Computed values

In experiments on TiMnO3 (R-3), the ordered moment is 4.55 μB (powder, for Mn, 4.2 K, neutron diffraction). r2SCAN gives pyrophanite (TiMnO$_3$) (remark: not the ground state) a maximum spin magnetic moment on a single atom of 4.258 μ_B.

rVV10 predicts that MoTlOCl$_4$ in C2, #5 (under biaxial strain of -1.5% in the (100) plane) has a maximum spin magnetic moment on a single atom of 0.458 μ_B, an E$_{strained}$ − E$_{unstrained}$ of 1.662 meV per atom and a mean in-plane stress σ$_∥$ (positive = tensile) of -0.772 GPa.